crystal, space group, case, functional, remark, result, experimental value
ZrSe2 (zirconium(IV) selenide), No. 137, -, r2SCAN+D3(BJ), -, lattice constant a 4.615 Å; lattice constant c 6.686 Å; density 5.809 g/cm³; mean distance to the nearest neighbour 2.673 Å; shortest distance from Zr to another atom 2.673 Å, ZrSe2 (P-3m1): density 5.47 g/cm³
gamma′-trinickel aluminide, No. 221, -, PBE, -, lattice constant a 3.566 Å; density 7.436 g/cm³; mean distance to the nearest neighbour 2.522 Å, "a = 3.568 Å, density 7.5 g/cm³"
hexagonal close-packed elemental rhodium, -, uniaxial strain ε = -0.5% along [0001], GFN1-xTB (tight binding), -, "energy relative to the unstrained cell 0.221 meV/atom; uniaxial stress, positive in tension -0.655 GPa", -
Sc2InGaO6, R3, -1.5% uniaxial strain along [11-20], PBE, -, "energy relative to the unstrained cell 1.741 meV/atom; uniaxial stress, positive in tension -2.983 GPa", -
InAl2SbAs2, No. 44, -, PBE, -, formation energy -0.29 eV per atom, -
CaMgS2, No. 166, -, HSE06@PBE, -, theoretical band gap 4.00 eV, -
SnMgO2, No. 11, -, PBE+D3(BJ), doubtful, hole mass (harmonic mean over directions) 1.159 m_e, -
γ-HMnO2, P21/c, -, r2SCAN, doubtful, theoretical band gap 1.23 eV, -
SnTiSe4, -, sheet, r2SCAN, -, theoretical band gap 0.00 eV, -
Be12Zr, I4/mmm, -, PW91, -, volume 9.0 Å³ per atom, -
SrPbZr2O6, No. 25, keeping the CaPbZr2O6 lattice, r2SCAN+rVV10, doubtful, hole mass (harmonic mean over directions) 2.488 m_e, -
ordered In0.4Al0.6As, No. 160, (0001) plane strained biaxially by -3%, PBEsol, -, strain normal to the (0001) plane 1.789 %, -
GaBP2, P-6m2, -, rev-vdW-DF2, -, volume 20.6 Å³ per atom, -
Ti2CoCu, No. 123, uniaxial strain ε = -2% along [100], PET-OMat-S (machine-learned potential), -, volume 13.7 Å³ per atom, -
ordered Si0.625Ge0.375, No. 215, -, LDA, -, theoretical band gap 0.42 eV, -
GaAl5P6, No. 25, keeping the GaAl5As6 lattice, PBEsol, -, mean distance to the nearest neighbour 2.458 Å; mean distance from the P site to its 4 nearest neighbours 2.459 Å, -